DFT results

Calculations on MoRu3 (space group Pmm2) with MACE-MPA-0 (machine-learned potential) yield a cell volume per atom of 14.4 Å³ per atom.
With r2SCAN+rVV10, we obtain for VPt2Al (space group Fm-3m) a net magnetization of 0.59 Bohr magnetons per atom.
Calculations on tetragonal NiAu (space group P4/nmm, No. 129) (external pressure of 2 GPa) with GGA-PBEsol yield a net magnetization of 0.25 Bohr magnetons per atom.
Calculations on tetragonal KCo2P2 (space group I4/mmm, No. 139) with HSE yield an electronic density of states near the Fermi level (within about 0.2 eV) of 0.201 states/eV per atom.
With r²SCAN, we obtain for orthorhombic RbVTe3 (space group C2221, No. 20) a calculated E_g of 0.00 eV.
Calculations on tetragonal Zr3CoZn2 (space group P4/mmm, No. 123) with LDA (remark: not the ground state; doubtful: it includes the strain energy of another functional's geometry) yield a formation energy of -0.29 eV/atom.
With GW (G0W0@HSE06), we obtain for monoclinic GaAl2As2Sb (space group Cm, No. 8) a calculated E_g of 1.85 eV.
Calculations on AgGaSe2 (space group P-4m2) with LAK yield a cell volume per atom of 26.3 Å³ per atom. Experimentally, AgGaSe2 (I-42d) has a volume of 24.26 Å³/atom (diffraction).